1. K$_3$SiF$_7$ (#127): r²SCAN energy of formation -3.33 eV/atom
2. LaHfP2 (R-3m): PET-MAD-S 1.6 (machine-learned potential) energy of formation -1.57 eV/atom
3. Zr$_4$NiPdGe$_2$Si$_2$ (#8): r2SCAN+rVV10 (remark: doubtful: it includes the strain energy of another functional's geometry) energy of formation -0.95 eV/atom
4. K2CaPbI6 (Fm-3m): SCAN energy of formation -1.47 eV/atom
5. HfTi2Te6 (P-31c): r2SCAN+D3(BJ) energy of formation -0.88 eV/atom
6. Cu$_2$N$_2$C$_2$SO (#6): rev-vdW-DF2 energy of formation -0.07 eV/atom
7. cobalt palladium silicide (CoPdSi) (#194): SevenNet-l3i5 (machine-learned potential) energy of formation -0.44 eV/atom
8. zirconium tungsten niobium carbide (ZrW$_2$NbC$_4$) (#12): LAK (remark: doubtful: it includes the strain energy of another functional's geometry) energy of formation -0.31 eV/atom
9. Sc$_3$As$_2$Se (#164): MS-B86bl energy of formation -1.53 eV/atom
10. C20H28Br2O4 (P21/c): PBEsol+D3(BJ) (remark: doubtful: it includes the strain energy of another functional's geometry) energy of formation -0.25 eV/atom
11. MgAl2O4 (Cmce): MACE-MPA-0 (machine-learned potential) energy of formation -3.01 eV/atom; vs measured: MgAl2O4 (Fd-3m): formation enthalpy -2299.1 kJ/mol (298.15 K, oxide melt solution calorimetry)
12. calcium magnesium copper arsenide (CaMgCu$_2$As$_2$) (#164): GGA-PBEsol energy of formation -0.59 eV/atom
13. Sr-Cu-Al compound SrCu$_3$Al$_2$ (#191): HSE06 energy of formation -0.21 eV/atom
14. palladium lead sulfide (PdPbS) (#29): LAK (remark: doubtful: it includes the strain energy of another functional's geometry) energy of formation -0.34 eV/atom
15. orthorhombic sodium tantalate (#62): GGA-PBEsol energy of formation -2.73 eV/atom; vs measured: formation enthalpy -1378 kJ/mol (orthorhombic perovskite, powder, 298 K, oxide melt solution calorimetry with thermochemical cycle)
16. SnSSe (#12): rev-vdW-DF2 energy of formation -0.42 eV/atom
17. Cu$_2$HgPbS$_2$Se$_2$ (#42): r²SCAN energy of formation -0.28 eV/atom
18. lithium lutetium sulfide (LiLuS$_2$) (#166): GGA-PBEsol energy of formation -1.89 eV/atom
19. Cs-Na-Mg-Pb compound CsNaMgPb (#40): PET-MAD-S 1.6 (machine-learned potential) energy of formation -0.13 eV/atom
20. PtTiGeSi (#99): r2SCAN+rVV10 energy of formation -0.45 eV/atom
21. niobium tungsten selenide (NbWSe$_5$) (#11): LDA (remark: doubtful: it includes the strain energy of another functional's geometry) energy of formation -0.57 eV/atom
22. HfW$_3$C$_2$N$_2$ (#12): LDA (remark: doubtful: it includes the strain energy of another functional's geometry) energy of formation -0.70 eV/atom
23. gallium bismuthide (#221): r²SCAN energy of formation 0.25 eV/atom
24. ordered ZnHf$_{0.5}$Zr$_{0.5}$N$_2$ (#10): HSE06 energy of formation -0.94 eV/atom
25. Pt-Ag-Ni-Al compound PtAgNi$_2$Al$_4$ (#38): MACE-MPA-0 (machine-learned potential) energy of formation -0.55 eV/atom
26. Ru-Co-Pt-Cu compound Ru$_2$CoPt$_4$Cu (#123): rVV10 energy of formation 0.07 eV/atom
27. Nb3MoCo3Al (P-6m2): vdW-DF-C09 (remark: doubtful: it includes the strain energy of another functional's geometry) energy of formation 0.13 eV/atom
28. NiAg6 (R-3m): RPA@r2SCAN energy of formation 0.12 eV/atom
29. C$_{34}$H$_{24}$S$_2$ (#15): r2SCAN+D3(BJ) energy of formation -0.01 eV/atom
30. dicobalt germanide (#189): GGA-PBEsol energy of formation -0.13 eV/atom
31. Ba-Ir compound BaIr (#63): BLYP (remark: doubtful: it includes the strain energy of another functional's geometry) energy of formation -0.50 eV/atom
32. Pt6InAl (P4/mmm): r2SCAN+SOC energy of formation -0.54 eV/atom